First-principles data

cubic CuZnH3 (space group Pm-3m), at 3 GPa
functional: PBEsol
calculated E_g: 0.0 eV

tetragonal ordered Hf0.5Ti0.5O2 (space group P-4m2), at 12 GPa
functional: GW (G₀W₀@LDA)
calculated E_g: 4.1 eV
experimental value: Hf0.5Ti0.5O2 (orthorhombic, Pbcn): optical gap = 3.42 eV (nanostructure, nanocrystalline sputtered film, allowed indirect transition, optical transmission)

cubic NbMnCoAl (space group F-43m)
functional: LDA
remark: doubtful: it includes the strain energy of another functional's geometry
ΔE_f: -0.4 eV atom⁻¹

hexagonal ordered Ge1.5Si1.5N4 (space group P-6)
functional: PBEsol
remark: doubtful: it includes the strain energy of another functional's geometry
ΔE_f: -0.7 eV atom⁻¹

ferruccite (NaBF4)
functional: LDA
average volume per atom: 11 Å³/atom
experimental value: volume = 12.11 Å³/atom (diffraction)

AlTaTe4 (space group P-6m2)
functional: PBE+D3(BJ)
average volume per atom: 26 Å³/atom

monoclinic B2PAs (space group Pm)
functional: r2SCAN+D3(BJ)
calculated smallest direct gap: 1.447 eV

monoclinic Hf2SiN3 (space group C2/m)
functional: PBEsol
density of states within about 0.4 eV of the Fermi energy: 0.225 states/eV per atom

CaMgOS (space group Cm)
functional: r2SCAN
remark: doubtful: it includes the strain energy of another functional's geometry
energy relative to the R3m ordering: -37.97 meV/atom

trigonal ordered GaSe0.5S0.5 (space group P3m1), at 4.5 GPa
functional: PET-OMAD-S+D3(BJ) (machine-learned potential)
average volume per atom: 20 Å³/atom

CSiO4 (space group P-6m2)
functional: HSE06
calculated smallest direct gap: 7.415 eV

CsCl-type TiAu
functional: MACE-MPA-0 (machine-learned potential)
average volume per atom: 17 Å³/atom
experimental value: volume = 17.23 Å³/atom (diffraction)

hexagonal Mn3TlTe3 (space group P63/m)
functional: SevenNet-l3i5 (machine-learned potential)
bulk modulus B_0: 30 GPa

trigonal TiVCN (space group P3m1)
functional: TPSS
density of states within about 0.2 eV of the Fermi energy: 0.773 states/eV per atom
mean Fermi speed: 2.192 10⁵ m/s
spin polarisation near the Fermi level: 14.49 %
largest atomic spin magnetic moment: 0.354 μ_B

tetragonal Cu9InSnSb (space group P4mm)
functional: MACE-MPA-0 (machine-learned potential)
lowest ω_opt(Γ) (< 0 if imaginary): 50.65 1/cm

rhombohedral Zn3Al2S6 (space group R3)
functional: r2SCAN
calculated smallest direct gap: 3.200 eV